Simulation summary

r²SCAN+rVV10 run on orthorhombic Ca3 Pd1 Sb2 (Pnma, no. 62) finished: average volume per atom = 27.4 Å^3/atom
DFT (r2SCAN) run on rhombohedral Ag4 Al2 Ca1 Mg1 (R-3m, no. 166) finished: average volume per atom = 19.0 Å^3/atom
DFT (r2SCAN) run on monoclinic Ag1 Al2 Ga1 (C2/c, no. 15) finished: average volume per atom = 16.6 Å^3/atom
DFT (r2SCAN) run on trigonal Ag3 Al6 Ga1 (P-3m1, no. 164) finished: average volume per atom = 16.5 Å^3/atom
DFT (r2SCAN) run on monoclinic Ca1 Co1 Zn11 (C2/m, no. 12) finished: average volume per atom = 15.0 Å^3/atom
DFT (r2SCAN) run on CeCuSn (P63/mmc) finished: average volume per atom = 24.4 Å^3/atom; vs observed: volume 23.84 Å³/atom (diffraction)
r²SCAN+U run on monoclinic Mo2 Na1 O8 V1 (C2/m, no. 12) finished: average volume per atom = 14.6 Å^3/atom
DFT (r2SCAN) run on inverse spinel Ni2FeS4 (Imma, no. 74) finished: average volume per atom = 14.7 Å^3/atom; vs observed: Ni2FeS4 (Fd-3m): volume 15.14 Å³/atom (diffraction)
DFT (r2SCAN) run on Ra2AmTaO6 (I4/m) finished: average volume per atom = 16.2 Å^3/atom
r²SCAN+rVV10 run on monoclinic Cl6 K1 Np1 Rb2 (P21/c, no. 14) finished: average volume per atom = 32.9 Å^3/atom
DFT (r2SCAN) run on Sc5CdZn4 (P4/mmm) finished: average volume per atom = 19.1 Å^3/atom
DFT (r2SCAN) run on orthorhombic Rh1 Ti1 (Cmcm, no. 63) finished: average volume per atom = 15.1 Å^3/atom; vs observed: Rh1 Ti1 (P4/mmm): volume 14.60 Å³/atom (diffraction)
DFT (r2SCAN) run on rhombohedral Al6 Ni1 Si4 Y2 (R-3m, no. 166) finished: average volume per atom = 18.8 Å^3/atom
DFT (r2SCAN) run on monoclinic Ag2 Al3 Zn2 (C2/m, no. 12) finished: average volume per atom = 16.3 Å^3/atom
DFT (r2SCAN) run on orthorhombic Al11 Mg3 (Immm, no. 71) finished: average volume per atom = 18.2 Å^3/atom
r²SCAN+rVV10 run on orthorhombic Ra3 Te7 Th1 (Imm2, no. 44) finished: average volume per atom = 40.2 Å^3/atom